With PBEsol, we obtain for zinc-blende CuI an average volume per atom of 26.2 Å3/atom. Experiment gives it a volume of 27.74 Å³/atom (diffraction).
With PBEsol, we obtain for the neutral point defect Vac_Zn (site 2 of 2) in ordered Mg0.5Zn0.5S0.25Te0.75 in Pm (32 atoms per supercell) (remark: doubtful: the moment doesn't fit the electron count, so bands are partly filled on this k-mesh) a cell spin magnetic moment of 0.999 Bohr magnetons and a maximum atom-resolved spin moment of 0.136 Bohr magnetons.